HSEsol gives Fr2KSbCl6 in Fm-3m a cell volume per atom of 34.8 Å³ per atom.
r²SCAN+U gives CuCr2O7 in P1 a cell volume per atom of 13.4 Å³ per atom.
PBE gives PbI2 (lead iodide) in Cmce, no. 64 a cell volume per atom of 50.6 Å³ per atom. When PbI2 (R-3m) is measured, the volume is 41.84 Å³/atom (diffraction).
r²SCAN+rVV10 gives RbPaSe3 in Pm-3m a cell volume per atom of 32.8 Å³ per atom.
r²SCAN predicts that SrTe2 in I4/mcm, no. 140 has a cell volume per atom of 35.2 Å³ per atom.
r²SCAN+rVV10 predicts that KCaI3 in Cmcm has a cell volume per atom of 39.4 Å³ per atom.
r²SCAN gives MgZrF6 (magnesium hexafluorozirconate) in P42/m, no. 84 a cell volume per atom of 11.1 Å³ per atom.
PBE gives MnPdAs in P-62m, no. 189 a cell volume per atom of 15.9 Å³ per atom.
r²SCAN predicts that La2CuBr in R-3m has a cell volume per atom of 29.7 Å³ per atom.
r²SCAN+rVV10 predicts that CuInTeS in I212121, no. 24 has a cell volume per atom of 25.1 Å³ per atom.
r²SCAN+D4 gives IO2F (iodyl fluoride) in Pnma, no. 62 a cell volume per atom of 15.9 Å³ per atom.
r²SCAN gives CdZnNI in Pnma, no. 62 a cell volume per atom of 22.9 Å³ per atom.
r²SCAN predicts that Na4HgCd2Ga in P-4m2 (no spin) has a cell volume per atom of 22.7 Å³ per atom.
r²SCAN+U gives BaMn2O(PO4)2 in C2, no. 5 a cell volume per atom of 13.3 Å³ per atom.
PBE predicts that Sc7Sn in P-6m2, no. 187 has a cell volume per atom of 23.9 Å³ per atom.
r²SCAN+rVV10 predicts that RbThSbSe in R3m has a cell volume per atom of 36.0 Å³ per atom.